First-principles data

Task: estimate the r²SCAN+rVV10 result for LuInF₆ (R-3).
Answer: electron effective mass m* 0.59 m_e

Q: What does r²SCAN give for ScWReO₈ (P3m1)?
A: The electron effective mass m* is 2.72 m_e.

Task: estimate the r²SCAN result for PbIF (P4/nmm).
Answer: electron effective mass m* 0.38 m_e

Experiment gives Ga2O3 (alpha (corundum, rhombohedral), R-3c) an electron mass of 0.316 m_e (film, along c, infrared ellipsometry).
Q: What does r²SCAN+rVV10 give for corundum-type Ga₂O₃?
A: The electron effective mass m* is 0.26 m_e.

Task: estimate the r²SCAN+D4 result for CdCl₂ (R-3m).
Answer: electron effective mass m* 0.40 m_e

Q: What does r²SCAN+rVV10 give for YInF₆ (R-3)?
A: The electron effective mass m* is 0.64 m_e.

Task: estimate the r²SCAN+D4 result for rhombohedral BiAlO₃.
Answer: electron effective mass m* 0.39 m_e

Task: estimate the r²SCAN+rVV10 result for cubic double perovskite Pb₂ScSbO₆.
Answer: electron effective mass m* 0.32 m_e

Task: estimate the r²SCAN+rVV10 result for LiGaSnO₄ (P4₁22).
Answer: electron effective mass m* 0.35 m_e

Task: estimate the r²SCAN result for K2CdBr2F2 (I4/mmm).
Answer: electron effective mass m* 0.47 m_e

Task: estimate the r²SCAN result for TlAlF6 (R-3).
Answer: electron effective mass m* 0.74 m_e

Task: estimate the r²SCAN+rVV10 result for LiInF₄ (Pbcn).
Answer: electron effective mass m* 0.58 m_e

Q: What does r²SCAN+rVV10 give for NaAg₂BiCl₆ (R-3)?
A: The electron effective mass m* is 1.15 m_e.

Task: estimate the r²SCAN result for monoclinic Pb₃(PO₄)₂.
Answer: electron effective mass m* 0.91 m_e

Task: estimate the r²SCAN+rVV10 result for Rb₂SiCl₆ (Fm-3m).
Answer: electron effective mass m* 0.57 m_e

Q: What does r²SCAN+rVV10 give for HgTh(AsO4)2 (I-4m2)?
A: The electron effective mass m* is 0.39 m_e.